Sc2GeSe (space group R-3m), neutral Se vacancy, 28-atom cell by DFT-HSE06 → mean density of states in a window of roughly ±0.4 eV centred on EF 0.227 states/eV per atom
TaMn2S6, two-dimensional (2D) nanosheet by DFT-r2SCAN → mean density of states in a window of roughly ±0.4 eV centred on EF 0.287 states/eV per atom, spin polarisation of the electronic states near the Fermi level -59.39 %, maximum local spin moment 2.782 μ_B
orthorhombic Y4AsSe3 (space group Cmmm, No. 65), neutral Se self-interstitial, supercell size: 32 atoms, reference: pure elements by PET-OMat-S (machine-learned potential) → defect formation energy 1.74 eV
tetragonal Ca2CuFeO3S (space group P4/nmm, No. 129), (100) slab, d_slab = 7.5 Å by DFT-HSE06 → maximum local spin moment 4.009 μ_B
monoclinic ordered Sr1.25Ca0.75Si (space group Pm, No. 6), Sc at the Sr position (site 3 of 5), sublattice concentration 1/10 by TASK → calculated widest band gap in the vicinity of the Fermi level 0.965 eV, calculated energy of the lowest unoccupied state relative to the highest occupied state 0.000 eV
MgPtIn, (110) film, about 11 Å thick, with Cd for the outermost In by DFT-r2SCAN → mean density of states in a window of roughly ±0.2 eV centred on EF 0.426 states/eV per atom
Fe2Ge3 (space group P-4c2), neutral Ge vacancy (5-fold site), 40-atom cell, Ge-rich by DFT-PBEsol → defect formation energy 3.11 eV
MgCr2O4 (space group I41/amd) by revTPSS → maximum local spin moment 2.745 μ_B [experiment: ordered moment = 2.08 μB (for Cr, neutron diffraction)]
monoclinic K2Li2PbO4 (space group C2/m, No. 12), neutral K self-interstitial, 27-atom simulation cell by DFT-HSE06 → calculated widest band gap in the vicinity of the Fermi level 2.399 eV, calculated energy of the lowest unoccupied state relative to the highest occupied state 0.000 eV
tetragonal Ti2Pt2NiCuZn2 (space group P-4m2, No. 115), neutral Ni vacancy defect, 32-atom simulation cell by PBEsol+DMFT → largest persistent d-electron local moment in the paramagnet 0.180 μ_B, largest instantaneous d-electron local moment 1.627 μ_B
monoclinic Rh2In9 (space group P2_1/c, No. 14) by DFT-PBEsol → mean density of states in a window of roughly ±0.4 eV centred on EF 0.319 states/eV per atom
monoclinic aluminium vanadate (AlVO4) (space group C2/m, No. 12), (001) slab, d_slab = 12.1 Å by BEEF-vdW → EA 5.22 eV
monoclinic Ga4Al4N5As3 (space group Cm, No. 8) by TM → mean density of states in a window of roughly ±0.4 eV centred on EF 0.076 states/eV per atom
monoclinic Mg3La4 (space group P2/m, No. 10), neutral antisite La on the Mg sublattice, 28-atom simulation cell by DFT-HSE06 → mean density of states in a window of roughly ±0.4 eV centred on EF 1.049 states/eV per atom
In2GaP2Sb (space group I-4m2), (100) surface, 6.3 Å film by HISS → calculated energy band gap 0.49 eV
orthorhombic ordered Sc3.5Ga1.5N (space group Cmmm, No. 65), neutral Sc vacancy defect (site 1 of 4), supercell size: 24 atoms, reference: pure elements by DFT-HSE06 (remark: doubtful: it includes the strain energy of another functional's geometry) → defect formation energy 2.52 eV
orthorhombic Sc4IrAl3 (space group Pmmm, No. 47), neutral antisite Sc on the Al sublattice (next to 6 Al and 8 Sc), supercell size: 32 atoms, reference: pure elements by PET-MAD-S 1.6 (machine-learned potential) → defect formation energy 1.32 eV
tetragonal nickel aluminate (NiAl2O4) (space group I4_1/amd, No. 141), Ta at the Ni position, sublattice concentration 1/4 by LDA+U → mean density of states in a window of roughly ±0.4 eV centred on EF 0.188 states/eV per atom, spin polarisation of the electronic states near the Fermi level -57.68 %, cell spin magnetic moment 3.001 μ_B, maximum local spin moment 1.387 μ_B
cubic Fe3Ge (space group Pm-3m, No. 221) by DFT-PBEsol → a-axis lattice constant 3.597 Å [experiment: a = 3.66 Å (cubic L1_2 (ε1))]
monoclinic VNbO4 (space group C2/m, No. 12), (001) slab, d_slab = 6.2 Å by AM05 (remark: doubtful: it includes the strain energy of another functional's geometry) → surface formation energy 0.79 J/m2
monoclinic Sr3In4Al2 (space group C2/m, No. 12) by r2SCAN+D3(BJ)-ATM → mean density of states in a window of roughly ±0.2 eV centred on EF 0.370 states/eV per atom
orthorhombic scandium(III) sulfide (Sc2S3) (space group Fddd, No. 70) by DFT-HSE06 → calculated widest band gap in the vicinity of the Fermi level 2.001 eV, calculated energy of the lowest unoccupied state relative to the highest occupied state 2.001 eV [experiment: band gap = 2.8 eV]
orthorhombic Ba2IrPdIn4 (space group Amm2, No. 38), (110) slab, d_slab = 9.8 Å by DFT-PBEsol → surface formation energy 0.99 J/m2
rhombohedral Ta7Mo (space group R-3m, No. 166), (11-20) slab, d_slab = 4.6 Å by DFT-r2SCAN → workfunction 4.63 eV